DFT results

Task: estimate the DFT-LDA result for a substitutional boron impurity at the indium site in ZB InAs (1 in 16) (remark: doubtful: it includes the strain energy of another functional's geometry).
Answer: substitution energy 1.64 eV

Task: estimate the r2SCAN meta-GGA result for the (100) surface of Al4Si [I4/m] (12.5 Å film).
Answer: work function φ 4.20 eV

Q: What does DFT-LDA give for H2HgNBr [Pmma, orthorhombic]?
A: The polycrystalline transverse sound velocity is 1.397 km s⁻¹ and the elastic Debye temperature θ_D is 189.9 K.

Q: What does LAK give for Pt2NiAl3 [R3m]?
A: The DOS within ~0.4 eV of E_F is 0.470 states/eV per atom.

Task: estimate the HISS result for the (100) face of CuBiS2 [Fdd2, orthorhombic] (9.5 Å film).
Answer: ionization potential 5.27 eV

Q: What does MS-B86bl give for In3PAs2 [P-3m1, trigonal] (remark: doubtful: it includes the strain energy of another functional's geometry)?
A: The heat of formation is -0.01 eV/atom.

Task: estimate the r2SCAN meta-GGA result for ordered Cd0.8Zn0.2S0.2Se0.8 [R3m, rhombohedral].
Answer: unit cell dimension a 4.225 Å and unit-cell edge length c 52.15 Å

Q: What does LAK give for the (010) face of ordered Zr0.5Ti0.5O2 [P2/c, monoclinic] (5.1 Å film)?
A: The calculated minimum direct band gap is 4.301 eV.
As measured, bulk Zr0.5Ti0.5O2 (alloy, Pbcn) has a band gap of 3.65 eV (diffuse reflectance at room temperature).